Computed values

formula; symmetry; system; method; calculated bandgap [eV]; measured
Ag2BiTe4Y; P2/m, No. 10; -; PBEsol; 0.00; -
AsPd5Zn; P4/mmm, No. 123; on the lattice of Pd5ZnP; AM05; 0.00; -
ScAgO2; P63/mmc; -; HSE06; 3.38; ScAgO2 (R-3m): optical gap 3.8 eV (powder, diffuse reflectance)
AsBiIn3P; Imm2, No. 44; -; r2SCAN50; 1.63; -